Calculated properties

Formula & Space group & Case & Functional & Remark & Volume [Å³/atom] & measured \\
\hline
Au2CdSiSe3Te & Cm & - & r²SCAN & - & 26.4 & - \\
AlBN2 & R3m & - & PET-MAD-S 1.6 (machine-learned potential) & - & 8.1 & - \\
SrMgAl4 & P6/mmm & +1% uniaxial strain along [11-20] & r²SCAN & doubtful: the k-mesh, or the interpolation on it, may be too coarse & 22.5 & - \\
KSe8 & I-4m2 & - & LDA & - & 30.8 & - \\
NaLuO2 & P6_3/mmc & +1% uniaxial strain along [1-100] & PET-OMAD-S (machine-learned potential) & - & 13.0 & - \\
NaAlVO4 & I-4 & - & r²SCAN & - & 14.4 & - \\
InAlP2 & C2/m & - & GFN1-xTB (tight binding) & - & 18.6 & - \\
MoCo2 & Immm & +2% biaxial strain in the (001) plane & PET-OMat-S (machine-learned potential) & - & 12.5 & - \\
Zr2WTiSi4 & Pm & - & MACE-MPA-0 (machine-learned potential) & - & 16.0 & - \\
MgAg2Al2 & C2/m & +3.6% biaxial strain in the (001) plane & r²SCAN+SOC & - & 17.9 & - \\
MgRh3B & P6_3/mmc & - & GGA-PBEsol & - & 13.1 & - \\
Ca2OTe & P4/nmm & - & r²SCAN & - & 23.1 & - \\
BaGeAs & P-6m2 & - & PET-MAD-S 1.6 (machine-learned potential) & - & 28.6 & - \\
orthorhombic tridymite (SiO2) & C222_1 & +2% biaxial strain in the (100) plane & GGA-PBEsol & - & 16.1 & unstrained SiO2 (C2221): volume 15.08 Å³/atom (diffraction) \\
Ga2Al2AsSb3 & P3m1 & +1% biaxial strain in the (11-20) plane & GGA-PBEsol & - & 27.8 & - \\
Nb & Fddd & at 6 GPa & PET-MAD-S 1.6 (machine-learned potential) & - & 17.6 & Nb (Im-3m) at ambient pressure: volume 18.56 Å³/atom (diffraction) \\
Ga4Te3SSe2 & Cm & - & WC & - & 31.2 & - \\
NiCu2 & P-3m1 & - & MEAM (force field) & - & 11.5 & - \\
Li2Mg2TlGaO6 & C2 & -0.75% biaxial strain in the (001) plane & GGA-PBEsol & - & 9.8 & - \\
Mg2Al2Se5 & P-3m1 & - & rev-vdW-DF2 & - & 23.4 & - \\
PbSH2 & Cm & - & r²SCAN+rVV10 & doubtful: it relaxed to a cell whose proportions differ from the given one's by over 8% & 21.8 & - \\
BSi2As & I-42d & at 4.5 GPa & vdW-DF3-opt2 & - & 15.8 & - \\
SmCu2Ge2 & I4/mmm & - & rMS-RPBEl & not the ground state & 17.5 & - \\
AgCuSb & F-43m & -3% biaxial strain in the (001) plane & PET-OMAD-S (machine-learned potential) & - & 18.6 & - \\